Calculated properties

SmOBr (P4/nmm) was studied in GGA-PBE, where its volume equals 24.1 Å³/atom. In the lab, it shows a volume of 20.50 Å³/atom (diffraction).
Within r²SCAN, LiMn2AgAs2 (P4/nmm) is found to have a volume of 18.6 Å³/atom.
Within r²SCAN, monoclinic Pt₂GdGe₂ (C2/m, No. 12) is found to have a volume of 18.6 Å³/atom.
C15 V₂Zr (Fd-3m, No. 227) was studied in r²SCAN, where its volume equals 17.0 Å³/atom. As measured, V2Zr (Fd-3m) has a volume of 17.09 Å³/atom (diffraction).